Computed values

r2SCAN+rVV10 run on IrBr3 (iridium(III) bromide) in P-31m finished: volume = 27 Å³ per atom [experiment: IrBr3 (C2/m): volume = 25.96 Å³/atom (diffraction)]
DFT (r2SCAN) run on YMg6Ag4 in P-6m2 finished: width of hyperbolic range = 0.00 eV, mean interband ε2 from 800 to 2500 nm = 37
DFT (r2SCAN) run on Ca6P2NS in P21/c finished: states at the Fermi level = 0.16 per eV per atom
DFT (r2SCAN) run on Sc2Cr2C3 in C2/m finished: states at the Fermi level per eV per atom of its element (Sc 3d) = 0.31, states at the Fermi level per eV per atom of its element (Cr 3d) = 0.82, states at the Fermi level per eV per atom of its element (C 2p) = 0.095
DFT (r2SCAN) run on Sr2AcNpN4 in P2/m finished: electron mass (at 3° from the normal to the bc plane) = 0.41 m_e, electron mass (at 3° from c) = 0.84 m_e, electron mass (along b) = 1.2 m_e
r2SCAN+rVV10 run on Ba2FeTe3 in Pnma finished: electrons per atom (filled shells, Te 5p) = 5.2, band centre from the valence band top (filled shells, Te 5p) = -2.30 eV
DFT (r2SCAN) run on Y2ScRhAl3Si2 in Amm2 finished: reflectance (450 nm) = 51 %, reflectance (550 nm) = 47 %, reflectance (633 nm) = 50 %, reflectance (650 nm) = 49 %
DFT (r2SCAN) run on LaRuGe2 in Pnma, 99Ru Mössbauer spectrum finished: isomer shift against Ru metal (Ru) = -0.45 mm/s, quadrupole coupling (Ru) = -0.34 mm/s, field gradient Vzz (Ru) = -4.37 ×10²¹ V/m², field gradient's asymmetry (Ru) = 0.19
DFT (r2SCAN) run on orthorhombic perovskite lanthanum titanium oxynitride in Imma finished: mean Bader charge (La) = 2.06 e, mean Bader charge (Ti) = 2.22 e, mean Bader charge (O) = -1.33 e, mean Bader charge (N) = -1.62 e
r2SCAN+rVV10 run on Y3Se2S2 in C2/m finished: plasma frequency = 3.22 eV, rms Fermi velocity = 6.40 ×10⁵ m/s, resistivity times mean free path = 31.1 ×10⁻¹⁶ Ω m², lowest plasma frequency = 2.63 eV, highest plasma frequency = 3.97 eV, resistivity times mean free path along best axis = 21.1 ×10⁻¹⁶ Ω m²
DFT (r2SCAN) run on V2IrC in P63/mmc finished: colour CIELAB (L*) = 86, colour CIELAB (a*) = -2, colour CIELAB (b*) = 5, colour CIELAB (C*) = 6
DFT (r2SCAN) run on LaIn2 in Imma finished: elastic constant (C44) = 33.0 GPa, elastic constant (C55) = 36.1 GPa, elastic constant (C66) = 44.6 GPa